Calculated properties

Task: estimate the DFT-r2SCAN result for NaScAg<sub>2</sub>Cl<sub>6</sub> (space group R3) (biaxially strained by -0.75% in the (0001) plane).
Answer: lattice constant a 6.719 Å, lattice constant c 18.26 Å, density 3.463 g/cm³, mean distance to the nearest neighbour 2.552 Å, shortest distance from Ag to its first shell of neighbours 2.633 Å and longest distance from Ag to its first shell of neighbours 2.933 Å

Q: What does DFT-PBEsol give for BaSr<sub>2</sub>Y<sub>4</sub>O<sub>9</sub> (space group R3)?
A: The static permittivity is 17.6.

Q: What does M06-2X give for AuAsO2 (space group P21/m)?
A: The calculated band gap is 5.40 eV.

Q: What does RPA@r²SCAN give for CaRhAs (space group P-6m2)?
A: The energy of formation is -0.80 eV per atom.

Task: estimate the DFT-PBEsol result for NiAu<sub>4</sub>In (space group P4/mmm).
Answer: lowest optical phonon at the zone centre (negative if imaginary) 43.43 cm⁻¹

Q: What does PET-MAD-S 1.6 (machine-learned potential) give for SrAuIn<sub>2</sub>Ge (space group I4mm)?
A: The energy of formation is -0.57 eV per atom.

Q: What does MACE-MPA-0 (machine-learned potential) give for Ta<sub>3</sub>Nb<sub>2</sub>Mo (space group Cmmm)?
A: The transverse speed of sound in a polycrystal is 1.684 km/s and the elastic Debye temperature is 217.8 K.

Task: estimate the PET-MAD-S 1.6 (machine-learned potential) result for rock-salt gallium telluride (space group Fm-3m) (remark: without LO-TO splitting).
Answer: top optical phonon 66 cm⁻¹
Experiment gives GaTe (monoclinic, C2/m) a highest zone-centre phonon of 283.8 cm⁻¹ (angle-resolved polarized Raman).

Q: What does DFT-HSE06 give for lead diselenide (space group I4/mcm) (at a pressure of 1 GPa)?
A: The volume is 26.6 Å³ per atom.

Task: estimate the MACE-MPA-0 (machine-learned potential) result for Zr<sub>2</sub>Zn<sub>3</sub>Ga (space group Pmm2).
Answer: energy of formation -0.39 eV per atom

Q: What does MACE-MPA-0 (machine-learned potential) give for CsNaMoCl6 (space group P312)?
A: The volume is 35.6 Å³ per atom.

Task: estimate the DFT (LDA) result for SrCaAuCu (space group Amm2).
Answer: energy of formation -0.45 eV per atom

Task: estimate the DFT-HSE06 result for Ruddlesden-Popper Ba2SnO4 (space group I4/mmm).
Answer: volume 16.3 Å³ per atom
As measured, it has a volume of 16.17 Å³/atom (diffraction).

Task: estimate the evGW@r²SCAN result for Mo<sub>4</sub>SeTe<sub>7</sub> (space group Cm).
Answer: calculated band gap 1.24 eV

Task: estimate the r²SCAN+D3(BJ) result for In<sub>3</sub>Ga<sub>3</sub>SSe<sub>5</sub> (space group Cm).
Answer: lattice constant a 16.79 Å, lattice constant b 3.846 Å, lattice constant c 12.05 Å, density 5.086 g/cm³, mean distance to the nearest neighbour 2.487 Å and β of the conventional cell 124.6 °

Task: estimate the DFT-HSE06 result for Zr<sub>3</sub>Mo (space group Cmmm).
Answer: calculated band gap 0.00 eV

Task: estimate the r²SCAN+rVV10 result for Sn<sub>2</sub>Ge<sub>2</sub>Se<sub>3</sub>Te (space group Pm) (uniaxial [010] strain of +3%).
Answer: energy relative to the unstrained cell 3.576 meV/atom and uniaxial stress, positive in tension 1.410 GPa

Task: estimate the DFT-r2SCAN result for CoIr3Sb4Te4 (space group R3).
Answer: lowest optical phonon at the zone centre (negative if imaginary) 92.73 cm⁻¹

Task: estimate the r²SCAN+D3(BJ) result for Ca2V2O7 (space group C2/m) (remark: doubtful).
Answer: mean electron mass 2.08 electron masses

Task: estimate the DFT-PBEsol result for BaRh<sub>2</sub>As (space group R-3m).
Answer: volume 21.5 Å³ per atom

Q: What does PET-OMAD-S (machine-learned potential) give for CdY4Zn2Al (space group R-3m)?
A: The shear modulus (Hill average) is 29.05 GPa, the Young's modulus (Hill average) is 74.83 GPa, the elastic constant C11 is 110.2 GPa, the elastic constant C12 is 38.37 GPa, the elastic constant C13 is 27.87 GPa and the elastic constant C33 is 120.6 GPa.

Q: What does DFT-HSE06 give for ZnIr<sub>2</sub>Se<sub>4</sub> (space group Fd-3m)?
A: The calculated smallest direct gap is 1.725 eV.

Task: estimate the DFT-PBEsol result for NaAgAl<sub>2</sub>S<sub>2</sub>Te<sub>2</sub> (space group C2) (remark: doubtful: the cell and its end members may not have kept one structure).
Answer: energy of mixing from AgAlSTe and NaAlSTe in the I212121 structure 2.870 meV/atom

Task: estimate the DFT-HSE06 result for Na<sub>4</sub>BaBi<sub>2</sub> (space group R-3m).
Answer: volume 33.2 Å³ per atom